Simulation summary

Within DFT-HSE06, NaInF₄ in P2/c, No. 13 is found to have a calculated E_g^dir of 6.82 eV and a ρ_calc of 4.08 g/cm³.
Within r2SCAN0, Cs2CaMgF6 in P63/mmc is found to have a calculated E_g^dir of 10.55 eV, a ρ_calc of 4.37 g/cm³ and a signed distance to the hull of all other phases (positive above) of 1 meV atom⁻¹.
SrBe₂P₂ in I4/mcm, No. 140 was studied in HSEsol, where its calculated E_g^dir equals 2.03 eV, its ρ_calc equals 2.91 g/cm³ and its signed distance to the hull of all other phases (positive above) equals 117 meV atom⁻¹.
Within r2SCAN+U, FeWO₄ in P1̄, No. 2 is found to have a calculated E_g^dir of 1.55 eV.
Within DFT-HSE06, Ag2CrO4 in Pnma is found to have a calculated E_g^dir of 2.55 eV.
Within DFT-HSE06, Ba₂PbThO₆ in Fm3̄m, No. 225 is found to have a calculated E_g^dir of 4.59 eV.
SrY2BeO5 in Ima2 was studied in DFT-r2SCAN, where its calculated E_g^dir equals 4.05 eV.
RbGeBr3 in P212121 was studied in DFT-HSE06, where its calculated E_g^dir equals 3.88 eV.
Within DFT-HSE06, CsRbLuYO₄ in Pmm2, No. 25 is found to have a calculated E_g^dir of 4.35 eV.
Within DFT-HSE06, NaCaSb in F4̄3m, No. 216 is found to have a calculated E_g^dir of 2.52 eV.
Within DFT-r2SCAN, NaVSiO₅ in Cc, No. 9 is found to have a calculated E_g^dir of 2.19 eV.
ordered KI₀.₅Br₀.₅ in Fm3̄m, No. 225 was studied in DFT-HSE06, where its calculated E_g^dir equals 5.19 eV.
EuZnH4 in P21/m was studied in DFT-r2SCAN, where its calculated E_g^dir equals 0.25 eV.
La₃CuSiS₇ in P6₃, No. 173 was studied in r2SCANh, where its calculated E_g^dir equals 2.78 eV, its ρ_calc equals 4.49 g/cm³ and its signed distance to the hull of all other phases (positive above) equals -57 meV atom⁻¹.
Within DFT-HSE06, KAg(OH)₂ in C2/m, No. 12 is found to have a calculated E_g^dir of 4.42 eV and a ρ_calc of 3.29 g/cm³.
Within r2SCAN+U, NiMnUO6 in P312 is found to have a calculated E_g^dir of 1.51 eV.
Within DFT-HSE06, NaYBe₂F₈ in I4̄, No. 82 is found to have a calculated E_g^dir of 10.25 eV, a ρ_calc of 3.65 g/cm³ and a signed distance to the hull of all other phases (positive above) of 30 meV atom⁻¹.
spinel ZnSc₂Se₄ was studied in HSE06+D3, where its calculated E_g^dir equals 0.93 eV, its ρ_calc equals 4.89 g/cm³ and its signed distance to the hull of all other phases (positive above) equals 12 meV atom⁻¹. Experimentally, ZnSc2Se4 (Fd-3m) has a band gap of 1.35 eV (powder, diffuse reflectance).
Within DFT-HSE06, KMnCl₂F₂ in C2/m, No. 12 is found to have a calculated E_g^dir of 3.25 eV.
TlF₃ in P6₃/m, No. 176 was studied in DFT-HSE06, where its calculated E_g^dir equals 3.73 eV, its ρ_calc equals 8.30 g/cm³ and its signed distance to the hull of all other phases (positive above) equals 64 meV atom⁻¹. In experiments on TlF3 (orthorhombic, Pnma), the density is 8.7 g/cm³.
NO2 in Im-3 was studied in r2SCAN+D4, where its calculated E_g^dir equals 3.32 eV.
NaH in P63/mmc was studied in DFT-PBE, where its calculated E_g^dir equals 4.09 eV.
Within DFT-HSE06, BaCdTe₂ in I4/mcm, No. 140 is found to have a calculated E_g^dir of 1.97 eV, a ρ_calc of 6.24 g/cm³ and a signed distance to the hull of all other phases (positive above) of 68 meV atom⁻¹.
LiLaEuTe3 in Cmcm was studied in DFT-PBE, where its calculated E_g^dir equals 0.11 eV.
MgOsSi in I4mm, No. 107 was studied in DFT-HSE06, where its calculated E_g^dir equals 1.33 eV.
LiCuB₂Se₄ in Pc, No. 7 was studied in DFT-HSE06, where its calculated E_g^dir equals 3.26 eV and its ρ_calc equals 4.89 g/cm³.
SrZnSi2O6 in C2/c was studied in DFT-PBE, where its calculated E_g^dir equals 4.09 eV.
AuTe₂Cl in Cmcm, No. 63 was studied in DFT-HSE06, where its calculated E_g^dir equals 0.84 eV.
Within r2SCAN+U, Na₂Ca₃V₂F₁₂ in Cm, No. 8 is found to have a calculated E_g^dir of 2.80 eV.
Within DFT-HSE06, Cs₂ThI₃Cl₃ in P31m, No. 157 is found to have a calculated E_g^dir of 4.88 eV.
BaCaCdP₂ in Cmc2₁, No. 36 was studied in DFT-HSE06, where its calculated E_g^dir equals 1.64 eV, its ρ_calc equals 4.39 g/cm³ and its signed distance to the hull of all other phases (positive above) equals 42 meV atom⁻¹.
NiMnCl₄ in Fdd2, No. 43 was studied in DFT-r2SCAN, where its calculated E_g^dir equals 1.31 eV.